{"compound": "TaScSr2O6", "space_group": "#12", "method": "SCAN", "theoretical smallest direct gap [eV]": 3.896}
{"compound": "Al2Sc5N7", "space_group": "#166", "method": "WC", "theoretical smallest direct gap [eV]": 1.231}
{"compound": "GeSi3", "space_group": "P3m1", "system": "at 1 GPa", "method": "GGA-PBEsol", "remark": "doubtful: the gap is so narrow that the bands may be inverted", "hole mass (harmonic mean over directions) [m_e]": 0.205}
{"compound": "Sr2TiRuO6", "space_group": "P4/mmm", "method": "LDA", "formation energy [eV per atom]": -2.88}
{"compound": "Sn6SiO8", "space_group": "P63mc", "system": "-2.4% biaxial strain in the (0001) plane", "method": "GGA-PBEsol", "mean electron effective mass [electron masses]": 0.31}
{"compound": "HgCdSSe", "space_group": "#156", "system": "+1.6% strain applied along the [0001] axis", "method": "GGA-PBEsol", "lowest optical phonon at the zone centre (negative if imaginary) [cm⁻¹]": 27.98}
{"compound": "AlInCu2O4", "space_group": "#164", "system": "-2% biaxial strain parallel to (10-10)", "method": "HSEsol", "theoretical smallest direct gap [eV]": 3.465}
{"compound": "ordered Sn0.125Si0.375Ge0.5", "space_group": "#156", "method": "GGA-PBEsol", "volume [Å³ per atom]": 23.0}
{"compound": "EuO", "space_group": "Fm-3m", "method": "GGA-PBE", "volume [Å³ per atom]": 16.2, "experimental value": "volume 17.01 Å³/atom (diffraction)"}
{"compound": "rutile WO2", "method": "GGA-PBEsol", "volume [Å³ per atom]": 11.0, "experimental value": "WO2 (P21/c): volume 11.09 Å³/atom (diffraction)"}
{"compound": "Li3Fe", "space_group": "#221", "method": "r²SCAN", "remark": "doubtful: it includes the strain energy of another functional's geometry", "formation energy [eV per atom]": 0.41}
{"compound": "Sb2Te2S", "space_group": "R3m", "method": "HSE06@PBE", "theoretical smallest direct gap [eV]": 0.639}
{"compound": "InSe", "system": "two-dimensional crystal, -1.6% in-plane uniaxial strain perpendicular to the shortest lattice vector", "method": "GGA-PBE", "electron affinity [eV]": 4.52}
{"compound": "NbVLi2O6", "space_group": "#148", "system": "at the lattice parameters of Li2TaNbO6", "method": "PBE0", "remark": "doubtful: a control may not isolate what it is meant to, or may not be quite as described", "theoretical band gap [eV]": 3.07}
{"compound": "Ti2Zr2Si3Ge", "space_group": "#6", "system": "biaxially strained by +2.4% in the (100) plane, cell otherwise fixed", "method": "GGA-PBE", "mean distance to the nearest neighbour [Å]": 2.602, "shortest distance from Si to its first shell of neighbours [Å]": 2.474, "longest distance from Si to its first shell of neighbours [Å]": 3.023}
{"compound": "InAl5As6", "space_group": "#8", "method": "GGA-PBEsol", "density [g/cm³]": 4.083, "mean distance to the nearest neighbour [Å]": 2.467, "lattice constant a [Å]": 7.035, "lattice constant c [Å]": 7.036, "β of the conventional cell [°]": 109.5, "mean distance from the Al site to its 4 nearest neighbours [Å]": 2.464}